DFT results

CuCNTe (#160) / vdW-DF-cx / theoretical minimum vertical band gap 1.880 eV
Cs$_3$NbO$_4$ (#44) / BLYP / theoretical minimum vertical band gap 3.712 eV
In$_2$Ga$_2$PSb$_3$ (#8), at 3 gigapascals / optB86b-vdW (remark: doubtful: the gap is so narrow that the bands may be crossed or inverted) / theoretical minimum vertical band gap 0.091 eV
ordered ZnSe$_{0.8}$Te$_{0.2}$ (#119) / WC / theoretical minimum vertical band gap 0.806 eV
Ca$_4$B$_2$O$_6$BrCl (#156) / DD-r²SCANH / theoretical minimum vertical band gap 6.595 eV
ZB GaAs, ε$_{biax}$ = +2% in the (110) plane / ωB97X / theoretical minimum vertical band gap 4.991 eV; vs experimental value: unstrained GaAs (F-43m): band gap = 1.4 eV (300 K)
tilasite (CaMgAsO$_4$F) / PBEsol+D3 / theoretical minimum vertical band gap 4.269 eV
BaCaSnO$_4$ (#63) / TASK / theoretical minimum vertical band gap 4.442 eV
Ge$_2$As$_2$Te$_5$ (#164), ε$_{biax}$ = -0.8% in the (10$\bar{1}$0) plane / hybrid DFT (HSE06) / theoretical minimum vertical band gap 0.551 eV
zinc blende BP, uniaxial strain ε = -1% along [110] / BLYP / theoretical minimum vertical band gap 3.353 eV; vs experimental value: BP (F-43m): smallest direct gap = 4.25 eV (film, photo- and electroreflectance)
LiVTe$_2$ (#194), biaxially strained by +2% in the (0001) plane, cell otherwise fixed / BEEF-vdW / theoretical minimum vertical band gap 0.403 eV
chalcopyrite CuInS$_2$, ε$_{biax}$ = -1.5% in the (001) plane / hybrid DFT (HSE06) / theoretical minimum vertical band gap 1.211 eV; vs experimental value: unstrained CuInS2 (chalcopyrite, I-42d): band gap = 1.5 eV